First-principles data

Al2YN3 in Cmc2_1, No. 36 was studied in LDA, where its calculated lowest direct band-gap energy E_dir equals 2.320 eV.
In3GaO6 in R3, No. 146 was studied in PBE, where its calculated lowest direct band-gap energy E_dir equals 1.249 eV.
ZnCdTe2 in I-42d, No. 122 was studied in HSE06@PBE, where its calculated lowest direct band-gap energy E_dir equals 1.801 eV.
NaRbH2O2 in Pm, No. 6 (ε_biax = +3% in the (001) plane, all other strains zero) was studied in PBE0, where its calculated lowest direct band-gap energy E_dir equals 4.807 eV.
Experiment gives ZnS (F-43m) a band gap of 3.8 eV (sphalerite, p-type). Within PBE, zinc blende ZnS in F-43m, No. 216 is found to have a calculated lowest direct band-gap energy E_dir of 2.000 eV.
Within LDA, ZrCdN2 in R-3m, No. 166 (fixed SrZrN2 cell) is found to have a calculated lowest direct band-gap energy E_dir of 0.663 eV.
In the lab, AlGaO3 (alloy, R-3c) shows a band gap of 6.45 eV (film, XPS energy-loss onset). Within TPSS, AlGaO3 in R3m, No. 160 (ε_biax = -1% in the (0001) plane) is found to have a calculated lowest direct band-gap energy E_dir of 2.817 eV.
Experiment gives unstrained LiO (P63/mmc) an optical gap of 3.0 eV (powder, 295 K, UV/Vis diffuse reflectance). Within PBE0@PBE, Föppl-structure LiO (ε_biax = +1.5% in the (0001) plane) is found to have a calculated lowest direct band-gap energy E_dir of 5.266 eV.
Within PBE0@PBE, Zn3SSe2 in Imm2 is found to have a calculated lowest direct band-gap energy E_dir of 3.333 eV.
Within GFN1-xTB (tight binding), ZrSSe in P3m1, No. 156 (-1.2% [11-20] uniaxial strain) (remark: doubtful: it relaxed to a cell whose proportions differ from the given one's by over 8%) is found to have a calculated lowest direct band-gap energy E_dir of 0.271 eV.
Within HSE06, tetragonal TiPbO3 in P4mm, No. 99 is found to have a calculated lowest direct band-gap energy E_dir of 4.006 eV.
In the lab, GaP0.5As0.5 (alloy, F-43m) shows a smallest direct gap of 2.04 eV (polycrystal, 1e+17 carriers per cm³, 300 K, electroreflectance). Within HSE06@PBE, Ga2PAs in Cm, No. 8 (ε_biax = -1% in the (100) plane) is found to have a calculated lowest direct band-gap energy E_dir of 1.980 eV.
Within PBE0, KRbCl2 in P4/mmm, No. 123 (uniaxial strain ∥ [001]: -2.4%, transverse dimensions constant) is found to have a calculated lowest direct band-gap energy E_dir of 7.031 eV.
Experiment gives unstrained TiSrO3 (perovskite, I4/mcm) a band gap of 3.26 eV (single crystal, 3 K, optical absorption). Within HSE06, tetragonal TiSrO3 (shear strain of +4.5% between the [110] and [001] directions) is found to have a calculated lowest direct band-gap energy E_dir of 3.340 eV.
AlGa2Sb3 in I-4m2, No. 119 (shear strain of +2.25% between the [110] and [001] directions) was studied in PBE (remark: doubtful: the gap is so narrow that the bands may be crossed or inverted), where its calculated lowest direct band-gap energy E_dir equals 0.070 eV.
Within SCAN, SnSi2CGe2 in Imm2, No. 44 (remark: doubtful: the gap is so narrow that the bands may be crossed or inverted) is found to have a calculated lowest direct band-gap energy E_dir of 0.546 eV.
Within r2SCAN, Ca2BiTaO6 in I4/m is found to have a calculated lowest direct band-gap energy E_dir of 2.876 eV.
Ge5SiN8 in R-3m, No. 166 (ε_biax = +1.5% in the (0001) plane) was studied in PBE, where its calculated lowest direct band-gap energy E_dir equals 1.778 eV.
Si3Ge5 in Cm, No. 8 (ε_biax = +0.5% in the (001) plane) was studied in r2SCAN, where its calculated lowest direct band-gap energy E_dir equals 0.416 eV.
A 2D form of GeSc2SeTe3 (+0.5% in-plane biaxial strain) was studied in HSEsol, where its calculated lowest direct band-gap energy E_dir equals 0.952 eV.
Experimentally, ScNbO4 (monoclinic wolframite-type, P2/c) at ambient pressure has a band gap of 4.8 eV (powder, UV-vis diffuse reflectance). ScNbO4 in P-4m2 (at 6 GPa) was studied in GW (G0W0@PBE), where its calculated lowest direct band-gap energy E_dir equals 3.182 eV.
When Ta2O5 (Amm2) is measured, the band gap is 4.0 eV (powder, diffuse reflectance). Ta2O5 in Pbam, No. 55 was studied in HSE06@PBE, where its calculated lowest direct band-gap energy E_dir equals 4.870 eV.
In4Se3S in P3m1, No. 156 was studied in GW (G0W0@PBE), where its calculated lowest direct band-gap energy E_dir equals 1.051 eV.
Al3P2As in Imm2, No. 44 (uniaxial strain ∥ [001]: -2.25%, transverse dimensions constant) was studied in HSE06@PBE, where its calculated lowest direct band-gap energy E_dir equals 2.245 eV.
When Al0.75Ga0.25N (alloy, wurtzite, P63mc) is measured, the band gap is 5.25 eV (film, 300 K, deep-UV photoluminescence). Within r²SCANh, GaAl3N4 in P-43m is found to have a calculated lowest direct band-gap energy E_dir of 4.636 eV.
Zr3SnPb2O9 in P-3m1, No. 164 was studied in r2SCAN, where its calculated lowest direct band-gap energy E_dir equals 2.644 eV.
NbRb3O8 in I-42m, No. 121 was studied in PBE0@PBE, where its calculated lowest direct band-gap energy E_dir equals 6.046 eV.
Mo2W2Se7Te in P3m1, No. 156 (ε_biax = +3% in the (0001) plane) was studied in GFN1-xTB (tight binding), where its calculated lowest direct band-gap energy E_dir equals 1.147 eV.
InZnScC2 in P-4m2, No. 115 was studied in HSE06, where its calculated lowest direct band-gap energy E_dir equals 1.285 eV.
Measurements on HGaO2 (Pnma) find a band gap of 4.9 eV (nanostructure, UV-vis absorption). Within r2SCAN, beta-HGaO2 is found to have a calculated lowest direct band-gap energy E_dir of 4.100 eV.
Measurements on Zn0.75Mg0.25S (alloy, P63mc) find a band gap of 3.95 eV (film, 300 K, optical transmission). Within HSE06@PBE, Zn3MgS4 in P-43m, No. 215 (ε_biax = -0.5% in the (111) plane) is found to have a calculated lowest direct band-gap energy E_dir of 3.379 eV.
Within TPSS, AlGaN2 in P3m1, No. 156 (+2% [0001] uniaxial strain) is found to have a calculated lowest direct band-gap energy E_dir of 2.506 eV.